Simulation summary

Ba2ZrPdO6 (Fm-3m, no. 225)
functional: BEEF-vdW
incompressibility: 140 GPa

Ga6AlAsSb6 (Imm2)
functional: HISS+SOC
V/N: 27.5 Å^3/atom

HgHfF6 (R-3)
functional: HSE06 hybrid DFT
single-crystal elastic constant C33: 28.09 GPa
single-crystal elastic constant C44: 17.78 GPa
Poisson's ratio (Hill): 0.169
polycrystalline longitudinal sound velocity: 2.307 km s⁻¹
transverse sound velocity v_t of the polycrystalline aggregate: 1.456 km s⁻¹
θ_D from elastic constants: 176.2 K

H5NCl2 (Imm2, no. 44), P = 2 GPa
functional: DFT-LDA
V/N: 11.5 Å^3/atom

KBa2BiO5 (Immm, no. 71)
functional: r2SCAN meta-GGA
length of lattice vector a: 4.280 Å
cell length b: 6.479 Å
lattice parameter c: 12.22 Å
volumetric mass density: 5.907 g/cm^3
average nearest-neighbor distance: 2.338 Å

Ga3AlAs2Sb2 (P3m1, no. 156)
functional: SevenNet-0 (machine-learned potential)
V/N: 26.8 Å^3/atom

Ti3TaSi2 (Cmmm, no. 65)
functional: GGA-PBEsol
remark: without LO-TO splitting
highest phonon wavenumber at q = 0 (without LO–TO splitting): 365 cm⁻¹

Cs2PbH4 (I4/mmm, no. 139)
functional: vdW-DF2
incompressibility: 17 GPa

PbBi2S4 (R-3m)
functional: r2SCAN+rVV10
lowest ω_opt(Γ) (< 0 if imaginary): 31.08 cm⁻¹

ordered AlAs0.6Sb0.4 (R3m, no. 160), keeping the Ga5As3Sb2 lattice
functional: PET-MAD-S 1.6+D3(BJ) (machine-learned potential)
remark: without LO-TO splitting
highest phonon wavenumber at q = 0 (without LO–TO splitting): 382 cm⁻¹

stannic selenide (R-3m, no. 166), keeping the ZrSe2 lattice
functional: DFT-LDA
computed energy gap: 0.00 eV
experiment: unstrained SnSe2 (P-3m1): band gap 1.23 eV (piezoreflectance and absorption)

TaTiRu3 (Cmcm, no. 63)
functional: PET-MAD-S 1.6 (machine-learned potential)
Voigt–Reuss–Hill shear modulus: 101.9 GPa
E_VRH: 260.4 GPa
Poisson's ratio (Hill): 0.278
polycrystalline longitudinal sound velocity: 5.305 km s⁻¹
transverse sound velocity v_t of the polycrystalline aggregate: 2.943 km s⁻¹
θ_D from elastic constants: 395.6 K

Ta2Ru2NiCo3 (C2/m, no. 12)
functional: r2SCAN meta-GGA
computed energy gap: 0.00 eV

NbPt (P4/mmm, no. 123), keeping the NbRh lattice
functional: WC
density of states within about 0.2 eV of the Fermi energy: 0.729 states/eV per atom
average band velocity magnitude at E_F: 5.751 10⁵ m/s

Ga2Ge2TeS (P2/m, no. 10)
functional: rVV10
incompressibility: 35 GPa

Ca2PdNiZn (Imm2, no. 44), P = 20 GPa
functional: PET-MAD-S 1.6 (machine-learned potential)
remark: without LO-TO splitting
highest phonon wavenumber at q = 0 (without LO–TO splitting): 309 cm⁻¹

TiPtGe (Pnma, no. 62), keeping the TiNiGe lattice
functional: PBEsol+DMFT
largest lasting magnetic moment of any d shell in the paramagnetic regime: 0.050 μ_B
largest unscreened (instantaneous) d-shell local moment: 1.631 μ_B
quasiparticle mass enhancement: 1.128

SrZnAs (C2/m, no. 12)
functional: r2SCAN meta-GGA
E_form: -0.91 eV atom⁻¹

SrCaAu2P2 (Imm2, no. 44)
functional: SOGGA
V/N: 21.1 Å^3/atom

W2RuNi (Pmm2, no. 25), +2% [001] uniaxial strain, lateral dimensions fixed
functional: revTPSS
remark: doubtful: the average over energy may be far from the value at the Fermi level itself, and can even change the other way
density of states within about 0.2 eV of the Fermi energy: 0.953 states/eV per atom

C54 titanium disilicide, (100) in-plane biaxial strain of +1.6%, no out-of-plane cell relaxation
functional: optB88-vdW
density of states within about 0.2 eV of the Fermi energy: 0.391 states/eV per atom

alpha-ThSi2-type lanthanum digermanide, +1.5% uniaxial strain parallel to [001]
functional: LDA+SOC
remark: doubtful
density of states within about 0.2 eV of the Fermi energy: 0.383 states/eV per atom

Na2HgSnSeS3 (P1, no. 1)
functional: GGA-PBEsol
V/N: 27.5 Å^3/atom

Ba3Ti2S7 (I4/mmm, no. 139), P = 2 GPa
functional: GGA-PBEsol
V/N: 22.7 Å^3/atom

IrPtCuGa (F-43m, no. 216)
functional: r2SCAN meta-GGA
density of states within about 0.2 eV of the Fermi energy: 0.334 states/eV per atom
average band velocity magnitude at E_F: 6.450 10⁵ m/s
direction-averaged ω_p: 5.749 eV
direction-averaged resistivity scaling figure of merit (ρ_0λ): 11.93 10⁻¹⁶ Ω m²

InSnSb (P63mc, no. 186), -2.4% uniaxial strain parallel to [0001]
functional: mBEEF
V/N: 29.0 Å^3/atom

Ti2NbAl5 (Pmmm, no. 47)
functional: HSE06 hybrid DFT
remark: without LO-TO splitting
highest phonon wavenumber at q = 0 (without LO–TO splitting): 362 cm⁻¹

Ti6CuTe2 (P-62m, no. 189)
functional: HISS
computed energy gap: 0.00 eV

Ta2MoZn (P4/mmm, no. 123)
functional: optB88-vdW
V/N: 16.5 Å^3/atom

barium hexafluoronickelate(IV) (R-3, no. 148)
functional: GGA-PBEsol
Voigt–Reuss–Hill shear modulus: 12.48 GPa
E_VRH: 32.98 GPa
single-crystal elastic constant C11: 57.84 GPa
single-crystal elastic constant C12: 23.01 GPa
single-crystal elastic constant C13: 12.39 GPa

MgMoNi2C (P4/mmm, no. 123)
functional: DFT-LDA
density of states within about 0.2 eV of the Fermi energy: 1.046 states/eV per atom
degree of spin polarisation around E_F: -24.94 %
largest atomic spin magnetic moment: 0.522 μ_B

PbGeSi4 (Cm, no. 8)
functional: DFT-LDA
V/N: 22.2 Å^3/atom